MgMnTe2 (P-4m2) / r²SCAN+U / formation enthalpy -0.83 eV atom⁻¹
tetragonal CaFeC (P4/nmm) / r²SCAN+rVV10 / formation enthalpy 0.00 eV atom⁻¹
cubic PtZn2Al (F-43m) / r2SCAN meta-GGA / formation enthalpy -0.43 eV atom⁻¹
HfTe2 (P-3m1) / vdW-DF3-opt2 / formation enthalpy -0.81 eV atom⁻¹
tetragonal BaRuP (P4/nmm) / r²SCAN+rVV10 / formation enthalpy -0.97 eV atom⁻¹
orthorhombic CsPrMnTe3 (Cmcm) / r²SCAN+rVV10 / formation enthalpy -1.34 eV atom⁻¹
cubic perovskite barium titanium oxide / r²SCAN+rVV10 / formation enthalpy -3.48 eV atom⁻¹; vs measured: BaTiO3 (P4mm): formation enthalpy -1659.8 kJ/mol (298 K)
triclinic NeNi32Ge16Si16 (P1), NM calculation / r2SCAN meta-GGA / formation enthalpy -0.27 eV atom⁻¹
hexagonal HoCuAl (P-62m) / r2SCAN meta-GGA / formation enthalpy -0.50 eV atom⁻¹
Ti7V(CO3)16 (P-1) / r2SCAN meta-GGA / formation enthalpy -1.94 eV atom⁻¹
cubic Sc2CoZn (Fm-3m) / r2SCAN meta-GGA / formation enthalpy -0.33 eV atom⁻¹
Li2C2 (Immm) / HSE06 hybrid DFT / formation enthalpy -0.01 eV atom⁻¹; vs measured: formation enthalpy -59.4 kJ/mol (298 K)
tetragonal Mg5Au4Ge (P4/mmm) / r2SCAN meta-GGA / formation enthalpy -0.49 eV atom⁻¹
β-GaO(OH) (Pmn21) / r²SCAN+rVV10 / formation enthalpy -1.77 eV atom⁻¹; vs measured: GaO(OH) (Pnma): formation enthalpy -705.1 kJ/mol (powder, from solubility measurements and heat-capacity entropy)
orthorhombic Cs2AuPS4 (Pbcm) / r2SCAN meta-GGA / formation enthalpy -0.94 eV atom⁻¹
monoclinic GaMoO2 (P2/c) / r2SCAN meta-GGA / formation enthalpy -1.45 eV atom⁻¹